Simulation summary

Sr4PBiO (I4mm, no. 107) was studied in r²SCAN, where its cell length a equals 4.892 Å and its unit cell dimension c equals 17.26 Å.
Mg4Au3Bi (R-3m, no. 166) was studied in r²SCAN, where its cell length a equals 4.649 Å and its unit cell dimension c equals 25.83 Å.
Substitutional Pt on the Sn site in hexagonal Ti3Sn (16.7% Pt substitution) was studied in r²SCAN, where its cell length a equals 5.829 Å, its unit cell dimension c equals 4.768 Å, its mean distance between the dopant and its 12 nearest neighbours equals 2.877 Å and its lattice volume change on a per-atom basis equals -1.642 %.
Substitutional Li on the Ge site in tantalum digermanide (P3212, no. 153) (on 1 of 18 sublattice sites) was studied in r²SCAN, where its cell length a equals 4.950 Å, its unit cell dimension c equals 6.768 Å, its mean distance between the dopant and its 10 nearest neighbours equals 2.763 Å and its lattice volume change on a per-atom basis equals -0.428 %.
Within HSE, Pd substituting for Ga (site 1 of 2) in CaGa4O7 (C2/c) (12.5% Pd) is found to have a cell length a of 13.44 Å, a b lattice parameter of 9.195 Å, a unit cell dimension c of 5.567 Å, a mean distance between the dopant and its 4 nearest neighbours of 2.018 Å and a lattice volume change on a per-atom basis of -0.356 %.
Substitutional Hf on the Y site in CaY2O4 (Cmcm, no. 63) (on 1 of 8 sublattice sites) was studied in r²SCAN, where its cell length a equals 3.277 Å, its b lattice parameter equals 10.91 Å, its unit cell dimension c equals 10.82 Å, its mean distance between the dopant and its 6 nearest neighbours equals 2.144 Å and its lattice volume change on a per-atom basis equals -1.997 %.
Substitutional Ge on the Ga site (site 2 of 3) in InGa6P7 (P1, no. 1) (on 1 of 12 sublattice sites) was studied in r²SCAN, where its cell length a equals 5.501 Å, its b lattice parameter equals 6.762 Å, its unit cell dimension c equals 8.807 Å, its mean distance between the dopant and its 4 nearest neighbours equals 2.395 Å and its lattice volume change on a per-atom basis equals 0.756 %.
Pt4Cu (I4/m, no. 87) was studied in r²SCAN, where its cell length a equals 6.133 Å, its unit cell dimension c equals 3.889 Å, its theoretical density equals 19.16 g/cc, its mean distance to the closest neighbouring atom equals 2.701 Å and its shortest nearest-neighbor distance equals 2.698 Å.
S substituting for Cl (site 2 of 3) in YBiCl6 (C2) (1 in 24) was studied in r2SCAN+D3(BJ), where its cell length a equals 6.906 Å, its b lattice parameter equals 12.01 Å, its unit cell dimension c equals 6.356 Å, its mean distance between the dopant and its 2 nearest neighbours equals 2.739 Å and its lattice volume change on a per-atom basis equals -0.474 %.
Substitutional Ge on the S site in chalcopyrite copper aluminum disulfide (on 1 of 16 sublattice sites) was studied in r²SCAN, where its cell length a equals 5.298 Å, its unit cell dimension c equals 10.60 Å, its mean distance between the dopant and its 4 nearest neighbours equals 2.404 Å and its lattice volume change on a per-atom basis equals 1.306 %.
Within r²SCAN, ordered Sn0.2Ge0.8 (Cm, no. 8) is found to have a cell length a of 13.71 Å, a b lattice parameter of 4.139 Å and a unit cell dimension c of 10.16 Å.
Substitutional Ge on the As site (next to 3 Ga and 1 In) in In3Ga4As2Sb5 (P1, no. 1) (on 1 of 4 sublattice sites) was studied in r²SCAN, where its cell length a equals 4.318 Å, its b lattice parameter equals 9.833 Å, its unit cell dimension c equals 10.73 Å, its mean distance between the dopant and its 4 nearest neighbours equals 2.511 Å and its lattice volume change on a per-atom basis equals -0.503 %.
Within r²SCAN, Sn substituting for Ga in LaZrNi4Ga2 (P-6m2) (1 in 8) is found to have a cell length a of 4.152 Å, a unit cell dimension c of 8.770 Å, a mean distance between the dopant and its 6 nearest neighbours of 2.550 Å and a lattice volume change on a per-atom basis of 1.357 %.
Experiment gives NaMgSb (P4/nmm) a = 4.653, c = 7.64 Å (diffraction). NaMgSb (P4/nmm, no. 129) was studied in r²SCAN, where its cell length a equals 4.641 Å and its unit cell dimension c equals 7.635 Å.
Sr2Pt4GaAl3 (C222, no. 21) was studied in GGA-PBEsol, where its cell length a equals 6.215 Å, its b lattice parameter equals 6.240 Å and its unit cell dimension c equals 10.01 Å.
Substitutional In on the Hg site (site 2 of 2) in CdHg3Zn4Te8 (Pmm2, no. 25) (on 1 of 6 sublattice sites) was studied in r²SCAN, where its cell length a equals 4.482 Å, its b lattice parameter equals 8.998 Å, its unit cell dimension c equals 12.80 Å, its mean distance between the dopant and its 4 nearest neighbours equals 2.896 Å and its lattice volume change on a per-atom basis equals 1.153 %.